Calculated properties

[r²SCAN] Ti3BiN (space group No. 63): bulk modulus = 119 GPa
[r²SCAN+rVV10] Ca2YI6 (space group No. 10): net magnetic moment = 0.00 μB/atom
[HSE06] NaRhF6 (space group I-4m2): volume = 15.8 Å³/atom
[HSE06] Sm2MnTcO6 (space group P21/c) (remark: 4f levels left out): calculated least direct gap = 2.57 eV
[GGA-PBE] Y3Ta5C7 (space group No. 160): formation energy = -0.49 eV/atom
[GGA-PBEsol] Lu2NiGe3 (space group No. 191), compare: mixture: volume in PBEsol = 18.14 Å³ per atom, formation energy in PBEsol = -0.698 eV per atom
[HSE06 under pressure (with r²SCAN+rVV10's cells and pressures)] RbInSe2 (space group No. 119): HSE06 gap's slope with the logarithm of the volume = -3.22 eV, least direct HSE06 gap's slope with the logarithm of the volume = -3.20 eV
[GGA-PBE] Sr2SnS4 (space group No. 40): density = 3.60 g/cm³, energy above competing phases = 28 meV/atom, cohesive energy = 4.07 eV/atom; vs experiment: Sr2SnS4 (orthorhombic): density 3.66 g/cm³ (alternative orthorhombic cell, X-ray density)
[r²SCAN+rVV10] Sb8Te9 (space group R-3m): density = 6.37 g/cm³, energy above competing phases = -2 meV/atom, cohesive energy = 2.76 eV/atom, states at Fermi level = 0.01 per eV per atom
[r²SCAN+rVV10] Cs3Ca3H2Cl7 (space group P4/mmm): calculated band gap = 4.34 eV
[r²SCAN+rVV10] Na2SrTa2O7 (space group No. 139): bulk modulus = 140 GPa
[the RPA on the volume (on PBEsol's orbitals)] chalcopyrite-type NaPN2: volume by the RPA = 10.75 Å³ per atom; vs experiment: volume 10.78 Å³/atom (diffraction)
[r²SCAN+rVV10] ZrNI (space group No. 11): volume = 23.8 Å³/atom
[r²SCAN] Mn2Be4As2Te3 (space group I-4m2): density = 5.01 g/cm³, energy above competing phases = 43 meV/atom, cohesive energy = 3.49 eV/atom
[r²SCAN] KCaLaH6 (space group No. 174): density = 2.97 g/cm³, energy above competing phases = 13 meV/atom, cohesive energy = 2.90 eV/atom
[r²SCAN] NbAu2 (space group No. 191): density = 15.66 g/cm³, cohesive energy = 4.59 eV/atom, states at Fermi level = 0.27 per eV per atom